| formula | symmetry | case | experimental value | method | remark | result |
|---|---|---|---|---|---|---|
| wurtzite BeTe | - | -2.25% equibiaxial strain in (0001) | - | DFT (PBEsol) | - | static k value 8.4 |
| trigonal Sc3InGa2N6 | P3m1 | - | - | r2SCAN meta-GGA | - | formation energy per atom -1.13 eV atom⁻¹ |
| tetragonal YSc2InN4 | I4/mmm | - | - | DFT (PBEsol) | doubtful | static k value 132.0 |
| InBAs2 | P3m1 | on the lattice of InBP2 | - | DFT-LDA | - | near-Fermi-level density of states (DOS, window half-width ≈ 0.2 eV) 0.209 states/eV per atom; average Fermi velocity 4.851 10⁵ m/s |
| A-La2O3 | - | - | a = 3.935, c = 6.128 Å, density 6.58 g/cm³ | DFT (PBE) | - | unit-cell edge length a 3.938 Å; unit-cell edge length c 6.182 Å; ρ 6.517 g cm⁻³; mean nearest-neighbour distance 2.443 Å; minimum first-shell distance around La 2.368 Å; largest La–ligand distance in the first coordination shell 2.740 Å |
| perovskite KMgF3 | Pm-3m | - | - | SevenNet-l3i5 (machine-learned potential) | - | formation energy per atom -3.33 eV atom⁻¹ |
| ZrBr2 | - | sheet | - | DFT-LDA | - | computed E_g^dir 0.597 eV |
| monoclinic ordered Na0.5Li0.5SbSe2 | Cm | - | - | DFT (PBEsol) | - | atomic volume 24.3 Å³/atom |
| rhombohedral KNbS3 | R3m | -0.75% [0001] uniaxial strain | - | DFT (PBE) | - | unit-cell edge length a 6.935 Å; unit-cell edge length c 8.640 Å; ρ 3.159 g cm⁻³; mean nearest-neighbour distance 2.509 Å; minimum first-shell distance around S 2.279 Å; largest S–ligand distance in the first coordination shell 2.279 Å |
| Co | Fm-3m | +1.5% uniaxial strain along [111], other dimensions held | - | DFT (PBE) | - | mean nearest-neighbour distance 2.488 Å; minimum first-shell distance around Co 2.488 Å; largest Co–ligand distance in the first coordination shell 2.513 Å |
| trigonal Zn6S3SeTe2 | P3m1 | +1.6% equibiaxial strain in (0001) | - | DFT (PBEsol) | - | computed E_g^dir 0.390 eV |
| GeBi2SeTe3 | - | 2D sheet | - | GLLB-SC | - | computed E_g^dir 0.800 eV |
| rhombohedral In3Al4P3As4 | R3m | +0.8% [0001] uniaxial strain | - | DFT (PBEsol) | - | computed E_g^dir 0.767 eV |
| tetragonal Na3Cl2F | I4/mmm | in the Ag3Cl2F lattice | - | GW (G₀W₀@PBE) | - | computed bandgap 8.29 eV |
| InSe | - | 2D sheet, isotropic in-plane strain of +1% | - | GLLB-SC | - | m_e* 0.20 m₀ |
| Ge2SbAuTe5 | P3m1 | +2% biaxial strain in the (0001) plane, other dimensions held | - | DFT-LDA | - | near-Fermi-level density of states (DOS, window half-width ≈ 0.2 eV) 0.702 states/eV per atom |
| monoclinic WPtSe4 | P2/m | at 1 gigapascals | - | rVV10 | - | atomic volume 22.1 Å³/atom |
| hexagonal TiNbS4 | P-6m2 | - | - | rev-vdW-DF2 | doubtful: it includes the strain energy of another functional's geometry | formation energy per atom -1.26 eV atom⁻¹ |
| monoclinic PtPdSi2 | P21/m | shear strain of +1.5% between the [010] and [001] directions | - | DFT (PBE) | - | mean nearest-neighbour distance 2.445 Å; minimum first-shell distance around Pd 2.443 Å; largest Pd–ligand distance in the first coordination shell 2.924 Å |
| orthorhombic Ti3VO8 | Immm | +1% [010] uniaxial strain | - | CHGNet 0.3.0 (machine-learned potential) | - | E(ε) − E(0) 0.912 meV/atom; uniaxial tensile stress (negative in compression) 2.703 GPa |
| ordered InSbSe0.5Te2.5 | - | 2D sheet, in the Bi2Sb2SeTe5 lattice | - | DFT (PBEsol) | - | mean nearest-neighbour distance 2.903 Å; height difference Δz between the highest and lowest atoms 7.080 Å; average In-site bond length (6 nearest neighbors) 2.971 Å |
| LaYS3 | P3m1 | +2.4% uniaxial strain along [0001] | - | DFT (PBE) | - | unit-cell edge length a 4.490 Å; unit-cell edge length c 7.282 Å; ρ 4.233 g cm⁻³; mean nearest-neighbour distance 2.800 Å; minimum first-shell distance around S 2.676 Å; largest S–ligand distance in the first coordination shell 3.760 Å |
| tetragonal K3Br2I | I4/mmm | - | - | DFT (PBE) | doubtful: it includes the strain energy of another functional's geometry | formation energy per atom -1.75 eV atom⁻¹ |
| Ag2MgPb | P63/mmc | - | - | WC+SOC | - | near-Fermi-level density of states (DOS, window half-width ≈ 0.2 eV) 0.266 states/eV per atom |
| cubic Ni3Pd | Fm-3m | - | - | DFT (PBE) | - | unit-cell edge length a 5.804 Å; ρ 9.599 g cm⁻³; mean nearest-neighbour distance 2.513 Å; minimum first-shell distance around Pd 2.513 Å; largest Pd–ligand distance in the first coordination shell 2.513 Å |
| HfTi3O8 | Immm | +1.5% biaxial strain in the (001) plane | - | DFT (PBEsol) | - | computed bandgap 1.90 eV |
| TiS2 | - | sheet | - | DFT (PBE) | - | mean nearest-neighbour distance 2.429 Å; height difference Δz between the highest and lowest atoms 2.837 Å; unit-cell edge length a 3.415 Å; average Ti-site bond length (6 nearest neighbors) 2.429 Å |
| Fe5Pt3Ni4 | Pm | -2.4% biaxial strain in the (001) plane | - | DFT (PBEsol) | - | largest Fe–ligand distance in the first coordination shell 2.725 Å; relative change in the (001) interplanar spacing 2.181 % |
| rhombohedral ordered Ga0.75Al0.25Sb | R3m | - | - | DFT (PBE) | - | formation energy per atom -0.17 eV atom⁻¹ |
| cubic V3Pt | Pm-3n | - | a = 4.808 Å (diffraction) | DFT-LDA | - | ρ 11.01 g cm⁻³; mean nearest-neighbour distance 2.428 Å; unit-cell edge length a 4.717 Å; average Pt-site bond length (12 nearest neighbors) 2.637 Å |
| tetragonal CrB | I41/amd | +6.75% shear strain between [110] and [001] | - | DFT (PBEsol) | - | near-Fermi-level density of states (DOS, window half-width ≈ 0.2 eV) 0.546 states/eV per atom; E(ε) − E(0) 28.03 meV/atom; shear stress component 16.30 GPa |
| CaGa4O7 | C2/c | -2% biaxial strain in the (001) plane | unstrained CaGa4O7 (C2/c): volume 13.36 Å³/atom (diffraction) | GFN1-xTB (tight binding) | - | atomic volume 12.9 Å³/atom |